DFT results

At the PET-MAD-S 1.6 (machine-learned potential) level, Br4HgLi2 (space group I-42m) (P = 0.5 GPa) shows a volume of 28 Å^3/atom.

In the lab, Au2Ti (I4/mmm) shows a volume of 16.74 Å³/atom (diffraction). At the r²SCAN level, Au2Ti (space group I4/mmm) shows a volume of 17 Å^3/atom.

According to PET-OMat-S (machine-learned potential), MgCdHgSe3 (space group P3m1) has a volume of 29 Å^3/atom.

At the rev-vdW-DF2 level, B6Ge (space group R-3m) shows a volume of 10 Å^3/atom.

Measurements on Ti (P63/mmc) find a volume of 17.66 Å³/atom (diffraction). At the EAM (force field) level, alpha-titanium (space group P6_3/mmc) shows a volume of 18 Å^3/atom.

At the PET-MAD-S 1.6 (machine-learned potential) level, BaSrScNbO6 (space group Cm) (+0.5% biaxial strain in the (001) plane) shows a volume of 14 Å^3/atom.

Measurements on SbBr3 (P212121) at ambient pressure find a volume of 34.39 Å³/atom (diffraction). According to SevenNet-l3i5+D3(BJ) (machine-learned potential), antimony tribromide (space group P-1) (P = 1 GPa) has a volume of 32 Å^3/atom.

At the r²SCAN level, Cu2STe2 (space group C2/m) (ε_biax = +1.5% in the (001) plane) shows a volume of 23 Å^3/atom.